Computed values

SrPb5Be24Hf6O42 (P31m) by r2SCAN → net moment 0.0 μB/atom
Hf2AlYO7 (Cmcm) by r2SCAN → density 7.91 g/cm³, energy above competing phases 26 meV/atom, cohesive energy 7.38 eV/atom
Ir10Th4K3Si10 (I4/mmm) by r2SCAN+rVV10 → energy of formation -1.0 eV/atom
In4Se3S3 (I41md) by HSE06 → calculated band gap 1.3 eV
ZrMg22Tb6 (R3m) by r2SCAN → volume 25 Å³/atom
Cd3CaS4 (Pm-3m) by r2SCAN → density 5.00 g/cm³, energy above competing phases 80 meV/atom, cohesive energy 3.28 eV/atom
Fe6Ge2P (P-62m) by r2SCAN → density 7.88 g/cm³, energy above competing phases 48 meV/atom, cohesive energy 4.46 eV/atom, states at Fermi level 0.50 per eV per atom
NiLiN (Pmc21) by r2SCAN → density 3.46 g/cm³, energy above competing phases 188 meV/atom, cohesive energy 3.79 eV/atom
FeGd2SbO7 (Imma) by r2SCAN+U → density 7.30 g/cm³, energy above competing phases -7 meV/atom
ThY6CaC10 (P2/m) by r2SCAN → bulk modulus 99 GPa
Al5Lu2GdO12 (I4122) by an estimate of Ce³⁺'s light (PBEsol ΔSCF and a learned potential's force constants) → estimated Stokes shift of Ce³⁺ 0.21 eV, estimated width of each of Ce³⁺'s two emission bands at 300 K 197 meV
HfSi2P4 (R-3m) by r2SCAN → density 4.11 g/cm³, energy above competing phases 85 meV/atom, cohesive energy 4.65 eV/atom, states at Fermi level 0.16 per eV per atom
SrHPO4 (P212121) by HSE06 → volume 13 Å³/atom
Ni2ZrY (P21/m) by r2SCAN → volume 18 Å³/atom
Sc4Hf2Ta4SnC8 (P2/m) by r2SCAN → net moment 0.1 μB/atom
Ni3Fe5(104) surface (P4/mmm) by r2SCAN → work function 4.8 eV
SnNa2Cs2Si11As10P2 (Pm) by r2SCAN → shear modulus 18 GPa, Young's modulus 44 GPa
NaRhRuO4 (Pnma), (100) surface by r2SCAN → adsorption energy of F by r2SCAN -0.43 eV
CrGaCs3N4 (Pnna) by r2SCAN → calculated band gap 0.9 eV
Ta9As2S6 (P-62m) by r2SCAN → density 10.72 g/cm³, energy above competing phases 152 meV/atom, cohesive energy 6.34 eV/atom, states at Fermi level 0.32 per eV per atom
Cs3SbSe3(100) surface (P213) by r2SCAN+rVV10 → ionization energy 3.8 eV
Ag32N15S8O16F (P1) by r2SCANh → net moment 0.0 μB/atom
Sc26CsC20 (Fm-3m) by r2SCAN → volume 15 Å³/atom
TiScSb (P4/nmm) by r2SCAN+rVV10 → mean energy of a set of vacancies 1.95 eV
In2Zn2Sc6Y2Ba2O3 (I4/mmm) by r2SCAN → energy of formation -1.3 eV/atom
Sn2TlMg2As5 (P1) by r2SCAN → volume 28 Å³/atom
Zn23Be8PdTe32 (C2) by HSEsol → calculated band gap 0.8 eV
Ga2Cu3La5Si3BrF (R3m) by r2SCAN+rVV10 → density 5.93 g/cm³, energy above competing phases 25 meV/atom, cohesive energy 4.94 eV/atom, states at Fermi level 0.50 per eV per atom
RuMgSi (Pnma) by r2SCAN → volume 15 Å³/atom
Co2Si (Pnma) by r2SCAN → mean linear thermal expansion at 300 K in the full quasi-harmonic approximation by r2SCAN 11.0 10⁻⁶/K, share of the positive part of the expansion at 300 K that modes with a negative Grüneisen parameter cancel, by r2SCAN 0.00 %; vs measured: linear thermal expansion coefficient 9.4 10⁻⁶/K
BeHg2Cu5Ge2Te10 (C2) by r2SCAN → volume 28 Å³/atom
Er2CaS4 (Pnma) by HSE06 (remark: 4f levels left out) → calculated band gap 2.4 eV